First-principles data

## monoclinic Sc₂RhGeSi [C2/m]
r2SCAN results
modulus of rigidity (G): 73.6 GPa
modulus of elasticity in tension: 184 GPa
ν: 0.25
density ρ: 5.62 g/cm^3
B: 124 GPa
A_U: 0.09

## filled skutterudite CaRu₄As₁₂
r2SCAN results
modulus of rigidity (G): 73.2 GPa
modulus of elasticity in tension: 186 GPa
ν: 0.27
density ρ: 7.18 g/cm^3
B: 133 GPa
A_U: 0.01

## hexagonal Mg₆PdSn₂ [P6̄2m]
r2SCAN results
modulus of rigidity (G): 23.0 GPa
modulus of elasticity in tension: 60.1 GPa
ν: 0.31
density ρ: 4.24 g/cm^3
B: 51.2 GPa
A_U: 0.65

## monoclinic Na₂CaP₂S₆·8H₂O [C2/c]
r²SCAN+rVV10 results
modulus of rigidity (G): 11.7 GPa
modulus of elasticity in tension: 30.9 GPa
ν: 0.32
density ρ: 1.90 g/cm^3
B: 28.6 GPa
A_U: 1.9

## ThSi2-type BaGe₂
r2SCAN results
modulus of rigidity (G): 22.2 GPa
modulus of elasticity in tension: 57.0 GPa
ν: 0.28
density ρ: 5.55 g/cm^3
B: 43.4 GPa
A_U: 0.71
experimental value: density 5.6 g/cm³ (alpha-ThSi2 type, high-pressure phase, measured density)

## Zr2GaSb3 [P-4m2]
r2SCAN results
modulus of rigidity (G): 67.4 GPa
modulus of elasticity in tension: 164 GPa
ν: 0.22
density ρ: 7.57 g/cm^3
B: 97.4 GPa
A_U: 0.20

## orthorhombic Cu₆AuZn₅ [Immm]
r2SCAN results
modulus of rigidity (G): 34.3 GPa
modulus of elasticity in tension: 95.1 GPa
ν: 0.39
density ρ: 9.78 g/cm^3
B: 140 GPa
A_U: 15

## cubic CoRh₇ [Fm3̄m]
r2SCAN results
modulus of rigidity (G): 136 GPa
modulus of elasticity in tension: 350 GPa
ν: 0.28
density ρ: 12 g/cm^3
B: 268 GPa
A_U: 0.83

## rhombohedral InGaO₃ [R3̄]
r2SCAN results
modulus of rigidity (G): 80.7 GPa
modulus of elasticity in tension: 214 GPa
ν: 0.32
density ρ: 6.94 g/cm^3
B: 200 GPa
A_U: 0.53

## V3Ga [P4/mmm]
r2SCAN results
modulus of rigidity (G): 85.5 GPa
modulus of elasticity in tension: 210 GPa
ν: 0.23
density ρ: 6.69 g/cm^3
B: 130 GPa
A_U: 1.1
experimental value: V3Ga (A15 (Cr3Si type), Pm-3n): density 6.6 g/cm³

## orthorhombic AuSn [Pnma]
r2SCAN results
modulus of rigidity (G): 20.7 GPa
modulus of elasticity in tension: 57.1 GPa
ν: 0.38
density ρ: 11.9 g/cm^3
B: 75.1 GPa
A_U: 1.3
experimental value: AuSn (hexagonal, P63/mmc): Poisson's ratio 0.3 (resonance); AuSn (δ, NiAs type, P63/mmc): density 11.74 g/cm³; AuSn (δ, P63/mmc): Young's modulus 71 GPa (polycrystal, resonance)

## orthorhombic IrPdGe₂ [Pmn2₁]
r2SCAN results
modulus of rigidity (G): 81.4 GPa
modulus of elasticity in tension: 211 GPa
ν: 0.29
density ρ: 11.7 g/cm^3
B: 168 GPa
A_U: 0.22